ordered Sc0.8In0.2N (C2/m), +2% uniaxial strain along [100]; PBEsol; average volume per atom: 11.6 A^3/atom
SnSi5Ge6 (Pm); PBE; average volume per atom: 23.1 A^3/atom
Ru3Cr2NbB3 (Pmma); PBE; average volume per atom: 11.1 A^3/atom
MgAl2SnO6 (R32); r²SCAN; average volume per atom: 9.5 A^3/atom
TiBiO3 (R-3c); SevenNet-l3i5 (machine-learned potential); average volume per atom: 12.4 A^3/atom
NiCoFe (Imm2), +2% uniaxial strain along [100]; PBEsol; average volume per atom: 10.7 A^3/atom
NbKO3 (Pm-3m); WC; average volume per atom: 12.7 A^3/atom [experimental value: NbKO3 (P4mm): volume 12.98 Å³/atom (diffraction)]
cubic ZrC, at 15 GPa; PBE; average volume per atom: 12.2 A^3/atom [experimental value: ZrC (Fm-3m) at ambient pressure: volume 12.98 Å³/atom (298 K, diffraction)]